Within PET-OMat-S (machine-learned potential), ThFe2 (Fd-3m) (remark: without LO-TO splitting) is found to have an ω_max(Γ) of 216 cm^-1.

Within MACE-MPA-0 (machine-learned potential), Zr2Ni2Ge3Si (Pm) (remark: without LO-TO splitting) is found to have an ω_max(Γ) of 323 cm^-1.

Within DFT (PBEsol), InAl2As2Bi (P3m1) (remark: without LO-TO splitting) is found to have an ω_max(Γ) of 328 cm^-1.

rock-salt LuS (Fm-3m) was studied in MACE-MPA-0 (machine-learned potential) (remark: without LO-TO splitting), where its ω_max(Γ) equals 259 cm^-1.

Within DFT (PBEsol), TiTaAl2 (Pmmm) (at 6 GPa) (remark: without LO-TO splitting) is found to have an ω_max(Γ) of 343 cm^-1.

Within DFT (PBEsol), GaBN2 (R3m) (at 5 GPa) (remark: without LO-TO splitting) is found to have an ω_max(Γ) of 1087 cm^-1.

Within DFT (PBEsol), TaNbCN (Pmm2) (+2.4% (010) biaxial strain) (remark: without LO-TO splitting) is found to have an ω_max(Γ) of 602 cm^-1.

ordered WSe0.5Te1.5 (P3m1) was studied in PET-OMAD-S+D3(BJ) (machine-learned potential) (remark: without LO-TO splitting), where its ω_max(Γ) equals 279 cm^-1.

InB2N2P (P3m1) was studied in PET-OMAD-S (machine-learned potential) (remark: without LO-TO splitting), where its ω_max(Γ) equals 964 cm^-1.

ordered Si0.5Ge0.5 (P3m1) (at 4 GPa) was studied in MACE-MPA-0 (machine-learned potential) (remark: without LO-TO splitting), where its ω_max(Γ) equals 435 cm^-1. Experimentally, Si0.5Ge0.5 (diamond-type random alloy, Fd-3m) has a highest zone-centre phonon of 490 cm⁻¹ (film, 300 K, Raman scattering).

Within DFT (PBEsol), ordered TiSn0.5Ge0.5O4 (Cmm2) (remark: without LO-TO splitting) is found to have an ω_max(Γ) of 780 cm^-1.

ZrNbN2 (P-6m2) (+0.5% (0001) biaxial strain) was studied in MACE-MPA-0 (machine-learned potential) (remark: without LO-TO splitting), where its ω_max(Γ) equals 622 cm^-1.

ordered Ga0.5Al0.5As0.5Sb0.5 (R3m) was studied in DFT (PBE) (remark: without LO-TO splitting), where its ω_max(Γ) equals 343 cm^-1.

TiAl3-type NbGa3 (at 5 GPa) was studied in MACE-MPA-0 (machine-learned potential) (remark: without LO-TO splitting), where its ω_max(Γ) equals 258 cm^-1.

Within SevenNet-l3i5 (machine-learned potential), Ni9Pt2Pd (P4/mmm) (remark: without LO-TO splitting) is found to have an ω_max(Γ) of 237 cm^-1.

Within PBE+D3(BJ), Al4Te2SeS (P3m1) (on the lattice of Ga4Te2SeS) (remark: without LO-TO splitting) is found to have an ω_max(Γ) of 457 cm^-1.

ordered CdSe0.5Te0.5 (P-4m2) (-1.6% (001) biaxial strain) was studied in bond-order (force field) (remark: without LO-TO splitting), where its ω_max(Γ) equals 222 cm^-1.

V2ReRu (Fm-3m) (with the lattice vectors of Ta2ReRu) was studied in PET-OMat-S (machine-learned potential) (remark: without LO-TO splitting), where its ω_max(Γ) equals 174 cm^-1.

S (P3_121) (at 1.5 GPa) was studied in r2SCAN+rVV10+SOC (remark: without LO-TO splitting), where its ω_max(Γ) equals 471 cm^-1. Experiment gives S (orthorhombic S8, Fddd) at ambient pressure a highest zone-centre phonon of 470 cm⁻¹ (powder, Raman).

Hg2ZnTe3 (Imm2) was studied in DFT-LDA (remark: without LO-TO splitting), where its ω_max(Γ) equals 182 cm^-1.

Within MACE-MPA-0 (machine-learned potential), Li6CdO4 (P4_2/nmc) (remark: without LO-TO splitting) is found to have an ω_max(Γ) of 613 cm^-1.

Within r2SCAN meta-GGA, ordered Hf0.5Zr0.5O2 (R-3m) (remark: without LO-TO splitting) is found to have an ω_max(Γ) of 600 cm^-1.

wurtzite GaP (P63mc) (+2% biaxial strain in the (10-10) plane) was studied in DFT (PBEsol) (remark: without LO-TO splitting), where its ω_max(Γ) equals 350 cm^-1. As measured, unstrained GaP (zincblende, F-43m) has a highest zone-centre phonon of 365 cm⁻¹ (quoted experimental phonon frequency).

CaZnTe2 (R-3m) was studied in DFT (PBEsol) (remark: without LO-TO splitting), where its ω_max(Γ) equals 193 cm^-1.

Within DFT (PBEsol), TlInS2-III (P63/mmc) (+1% biaxial strain in the (11-20) plane) (remark: without LO-TO splitting) is found to have an ω_max(Γ) of 278 cm^-1.

AlB3N2Sb2 (Cm) was studied in PET-MAD-S 1.6 (machine-learned potential) (remark: without LO-TO splitting), where its ω_max(Γ) equals 1234 cm^-1.

Within PET-OMat-S (machine-learned potential), B2Te5 (I4/m) (remark: without LO-TO splitting) is found to have an ω_max(Γ) of 624 cm^-1.

Rb2SnF6 (P-3m1) was studied in DFT (PBE) (remark: without LO-TO splitting), where its ω_max(Γ) equals 523 cm^-1.

AgPbAs (P4_2/mmc) was studied in SevenNet-0 (machine-learned potential) (remark: without LO-TO splitting), where its ω_max(Γ) equals 258 cm^-1.

Within MACE-MPA-0 (machine-learned potential), WO3 (Pm-3m) (remark: without LO-TO splitting) is found to have an ω_max(Γ) of 576 cm^-1.

An isolated sheet of MoSeTe (in-plane εxx = εyy = +3%) was studied in DFT (PBEsol) (remark: without LO-TO splitting), where its ω_max(Γ) equals 318 cm^-1.

Zr3Si3N8 (P-6) was studied in PET-OMAD-S+D3(BJ) (machine-learned potential) (remark: without LO-TO splitting), where its ω_max(Γ) equals 958 cm^-1.